{"formula": "RuB2-type osmium diboride", "case": "neutral Os monovacancy (V_Os), 24-atom cell, B-rich", "xc": "WC", "remark": "doubtful: it includes the strain energy of another functional's geometry", "formation energy [eV]": 2.69}
{"formula": "ordered Mg₀.₈Zn₀.₂O", "sg": "C2/m", "case": "(100) face, 8.6 Å film", "xc": "WC", "electron affinity [eV]": 3.97}
{"formula": "AlFHfN₂", "sg": "P6̄m2", "case": "(112̄0) face, 8.3 Å film", "xc": "optB88-vdW", "electron affinity [eV]": 3.75}
{"formula": "rutile vanadium dioxide", "case": "(100) face, 6.8 Å film", "xc": "CHGNet 0.3.0 (machine-learned potential)", "surface energy σ [J m⁻²]": 0.51}
{"formula": "rock salt aluminum arsenide", "sg": "Fm3̄m", "case": "Si-for-As substitution (Si_As), 1 in 27", "xc": "LDA", "remark": "doubtful", "density of states N(E) averaged over approximately E_F ± 0.4 eV [states/eV per atom]": 0.347}
{"formula": "Heusler TiAlRu2", "sg": "Fm-3m", "case": "(110) surface, 8.5 Å film", "xc": "PBE", "density of states N(E) averaged over approximately E_F ± 0.2 eV [states/eV per atom]": 0.690}
{"formula": "CuPt", "sg": "C2/m", "case": "(100) face, 14.6 Å film", "xc": "LDA", "remark": "doubtful: it includes the strain energy of another functional's geometry", "surface energy σ [J m⁻²]": 2.69}
{"formula": "Sb₂Se₃ (antimony triselenide)", "sg": "Pnma", "case": "two-dimensional crystal, 1 layer", "xc": "PBE+D3(BJ)", "cleaving energy [J m⁻²]": 0.55}
{"formula": "ordered Mg₀.₅Cd₀.₅S", "sg": "P3m1", "case": "(112̄0) face, 8.2 Å film", "xc": "revPBE+D3", "E_vac − E_VBM [eV]": 6.37}
{"formula": "ClNaO₃", "sg": "P2₁/m", "case": "(001) face, 12.4 Å film", "xc": "PBEsol", "surface energy σ [J m⁻²]": 0.10}
{"formula": "Janus SnSSe", "sg": "P3m1", "case": "sheet, 3 layers", "xc": "LDA", "remark": "doubtful", "electron affinity [eV]": 5.26}
{"formula": "BGa₅P₆", "sg": "P3m1", "case": "C-for-P substitution (C_P) (site 3 of 6), 1 in 18", "xc": "PBEsol", "substitution energy E_sub [eV]": 2.00}
{"formula": "alumotantite (aluminium tantalate)", "case": "(010) face, 5.6 Å film", "xc": "PBE", "calculated band-gap energy [eV]": 4.50}
{"formula": "CsPbBr₃ (cesium lead tribromide)", "sg": "I4/mcm", "case": "(100) face, 4.1 Å film", "xc": "PBEsol", "electron affinity [eV]": 3.96}
{"formula": "Ni₃V₁₃", "sg": "P4/mmm", "case": "neutral Ni monovacancy (v_Ni) (site 1 of 3), 32-atom cell, Ni-rich", "xc": "PET-OMat-S (machine-learned potential)", "formation energy [eV]": 2.59}
{"formula": "CGeSi₂", "sg": "Pmn2₁", "case": "(100) face, 5.0 Å film", "xc": "r2SCAN", "electron work function [eV]": 4.98}
{"formula": "CaGaGeH", "sg": "P3m1", "case": "(112̄0) face, 8.3 Å film", "xc": "PBE0@PBE", "electron affinity [eV]": 2.93}
{"formula": "ordered W₀.₅Mo₀.₅Si₂", "sg": "Cmme", "case": "(110) face, 5.9 Å film", "xc": "PBEsol", "electron work function [eV]": 4.89}
{"formula": "TiO2-II", "sg": "Pbcn", "lab value": "TiO2 (Pbcn): band gap 3.18 eV (powder, nanostructure, valence-loss EELS and UV-VIS diffuse reflectance)", "xc": "PBE", "calculated band-gap energy [eV]": 2.69}
{"formula": "Nb3Sn", "sg": "Pm-3m", "case": "(111) surface, 4.8 Å film", "xc": "PBEsol", "electron work function [eV]": 4.63}
{"formula": "TiS₂ (titanium(IV) sulfide)", "sg": "P3̄m1", "case": "neutral Ti monovacancy (V_Ti), 27-atom cell, Ti-rich", "xc": "PBE+D3(BJ)", "formation energy [eV]": 7.31}
{"formula": "Ta2NbN3", "sg": "P3", "xc": "PET-MAD-S 1.6 (machine-learned potential)", "B_0 [GPa]": 275}
{"formula": "CuLaO₄Sr", "sg": "I4mm", "case": "(100) face, 9.5 Å film", "xc": "LDA", "surface energy σ [J m⁻²]": 1.33}
{"formula": "hexagonal GeSb4Te7", "sg": "P-3m1", "case": "Ti substituting for Sb (site 1 of 2), 8.33% Ti", "xc": "rev-vdW-DF2", "total spin moment m_s of the cell [μB]": 0.987, "highest spin moment of any atom [μB]": 0.791}